Calculated properties

coherently strained 2 ML W overlayer on Ta(110)
functional: PBEsol
remark: the added element's arrangement is assumed
electron work function: 4.7 eV

Ru in P63/mmc, (30-31) surface, unreconstructed, terrace ending in a close pair of planes, vicinal to (10-10), lowest-energy edge termination in PBEsol, whose least coordinated atom is Ru with 8 neighbours
functional: r2SCAN+rVV10 on rescaled PBEsol geometries
remark: not checked against measurements
electron work function: 4.9 eV
experiment: Ru (hcp, P63/mmc): work function = 4.52 eV (photoelectric)

CoSi in P213, (301) surface, outer planes as cut: Co/Co/Co/Si at depths of 0.0/0.1/0.3/0.6 Å
functional: rev-vdW-DF2
remark: not checked against measurements
electron work function: 4.6 eV
experiment: CoSi (P213): work function = 4.87 eV (polycrystal)

VAl$_3$ in #139, (211)-oriented surface, outer planes as cut: Al/V/Al/Al at depths of 0.0/0.4/0.8/1.2 Å, axes: 3.8 × 3.8 × 8.3 Å
functional: optB88-vdW//rev-vdW-DF2
remark: not checked against measurements
electron work function: 4.2 eV

bare Ni(111)
functional: r2SCAN+rVV10
electron work function: 5.0 eV

CoSi$_2$ in #225, (331)-oriented surface, outer planes as cut: Si/Co/Si/Si at depths of 0.0/0.3/0.6/1.2 Å
functional: RPBE//rev-vdW-DF2
remark: not checked against measurements
electron work function: 4.8 eV
experiment: CoSi2 (Fm-3m): work function = 4.4 eV

bare RuAl(110)
functional: RPBE
electron work function: 4.6 eV

bare NiSi(010), in the setting Pnma, whose b is the shortest axis, in the lower form that is left once adsorbed HI is removed
functional: r2SCAN+rVV10
remark: the thin slab distorts
electron work function: 4.7 eV

Mo5Si3 in I4/mcm, (110) surface, outer planes as cut: Mo2/Si/Mo2/Mo2Si2 at depths of 0.0/0.1/1.0/2.4 Å, axes: 9.7 × 9.7 × 4.9 Å
functional: optB88-vdW//rev-vdW-DF2
remark: not checked against measurements
electron work function: 4.7 eV

Ir(111) with Au in a quarter of its top layer
functional: PBEsol
remark: the added element's arrangement is assumed
electron work function: 5.5 eV

PdAl in #198, (201)-oriented surface, outer planes as cut: Pd/Pd/Al/Al at depths of 0.0/0.2/0.4/0.7 Å
functional: RPBE//rev-vdW-DF2
remark: not checked against measurements
electron work function: 4.0 eV

TiSi in Pnma, (111) surface, outer planes as cut: Si/Ti/Si/Ti at depths of 0.0/0.6/0.8/1.0 Å, axes: 6.5 × 3.6 × 5.0 Å
functional: rev-vdW-DF2
remark: not checked against measurements
electron work function: 4.6 eV

Rh$_2$Si in #62, (101)-oriented surface, outer planes as cut: Rh/Si/Si/Rh at depths of 0.0/0.2/1.3/1.5 Å, axes: 5.5 × 3.9 × 7.4 Å
functional: rev-vdW-DF2
remark: not checked against measurements
electron work function: 4.8 eV

VSi$_2$ in #180, (11$\bar{2}$0)-oriented surface, outer planes as cut: VSi2/V2Si2/Si2/VSi2 at depths of 0.0/1.1/1.2/2.3 Å
functional: rev-vdW-DF2
remark: not checked against measurements
electron work function: 4.5 eV
experiment: VSi2 (P6422): work function = 4.63 eV (photoemission in ultrahigh vacuum)

Cu(111) with Ni in a quarter of its top layer
functional: PBEsol
remark: the added element's arrangement is assumed
electron work function: 5.0 eV

PtSi in #62, (100)-oriented surface, outer planes as cut: Si/Si/Pt/Pt at depths of 0.0/0.8/1.8/1.9 Å, axes: 5.7 × 3.6 × 6.0 Å
functional: RPBE//rev-vdW-DF2
remark: not checked against measurements
electron work function: 4.9 eV
experiment: PtSi (Pnma): work function = 4.97 eV

Co in #194, (01$\bar{1}$8)-oriented surface, miscut from (0001), without reconstruction
functional: PBEsol
remark: not checked against measurements
electron work function: 4.8 eV
experiment: Co (phase not stated): work function = 5 eV (clean surface in vacuum)

CuAl in #12, (100)-oriented surface, outer planes as cut: Al/Cu/Cu/Al at depths of 0.0/0.9/1.0/1.9 Å, axes: 12.1 × 4.1 × 6.9 Å
functional: rev-vdW-DF2
remark: not checked against measurements
electron work function: 4.3 eV

ScSi in #63, (001)-oriented surface, axes: 4.0 × 9.9 × 3.7 Å
functional: RPBE//rev-vdW-DF2
remark: not checked against measurements
electron work function: 3.6 eV

W in Im-3m, (3 3 -2) surface, unreconstructed, vicinal to (110)
functional: r2SCAN+rVV10 on rescaled PBEsol geometries
remark: not checked against measurements
electron work function: 4.3 eV

RhSi in #62, (011)-oriented surface, outer planes as cut: Si2/Si2/Rh2/Rh2 at depths of 0.0/1.1/1.8/2.1 Å, axes: 5.6 × 3.1 × 6.4 Å
functional: rev-vdW-DF2
remark: not checked against measurements
electron work function: 4.6 eV

CuAl2 in I4/mcm, (301) surface, outer planes as cut: Al/Al/Cu/Al at depths of 0.0/0.1/0.5/0.9 Å, axes: 6.0 × 6.0 × 4.9 Å
functional: RPBE//rev-vdW-DF2
remark: not checked against measurements
electron work function: 4.0 eV

ZrAl$_3$ in #139, (112)-oriented surface, outer planes as cut: AlZr/Al2/AlZr/Al2 at depths of 0.0/0.7/1.4/2.1 Å, axes: 4.0 × 4.0 × 17.3 Å
functional: r2SCAN+rVV10//rev-vdW-DF2
remark: not checked against measurements
electron work function: 4.2 eV
experiment: ZrAl3 (phase not stated): work function = 3.31 eV (1400 K, approximate)

Ni$_2$Si in #62, (102)-oriented surface, outer planes as cut: Si/Si/Si/Ni at depths of 0.0/0.1/0.2/0.4 Å, axes: 5.0 × 3.7 × 7.0 Å
functional: RPBE//rev-vdW-DF2
remark: not checked against measurements
electron work function: 4.6 eV
experiment: Ni2Si (Pnma): work function = 4.94 eV

Mo(110) under 3% of biaxial tension
functional: r2SCAN+rVV10
electron work function: 4.6 eV

TiN(111), with a full layer of F in the places of the next N
functional: RPBE
remark: an idealized termination
electron work function: 4.5 eV